Formula	Symmetry	Method	Modulus of rigidity (G) [GPa]	Young's modulus (Y) [GPa]	lab value
Ac5Sb4Te	#71	r2SCAN+rVV10	31	78	-
CdMnSnO4	P4122	r2SCAN+U	44	120	-
Mn6Co6Ga3Ge	#160	r2SCAN	84	211	-
Li3VS4	#121	r2SCAN	12	32	-
Zr5AgSb3	#193	r2SCAN	65	166	-
LiHgVO4	#113	r2SCAN+rVV10	23	61	-
CoNiSi4	#166	r2SCAN	89	230	-
Ti3Sn7O20	Cmmm	r2SCAN	103	267	-
ZrCd	#129	r2SCAN	34	91	-
KAg3In2	#63	r2SCAN	18	46	-
half-Heusler ScNiBi	F-43m	r2SCAN+rVV10	63	157	-
Ag2CdSiSe3S	P1	r2SCAN	13	36	-
Ba3LaTl4	P4/mmm	r2SCAN	17	42	-
Ruddlesden-Popper Ba3Zr2S7	#139	r2SCAN+rVV10	35	88	Ba3Zr2S7 (P42/mnm): Young's modulus 69 GPa (nanoindentation of a single crystal)
Zr6CN2	#136	r2SCAN	99	251	-
Ba2CuS3	#71	r2SCAN	27	68	-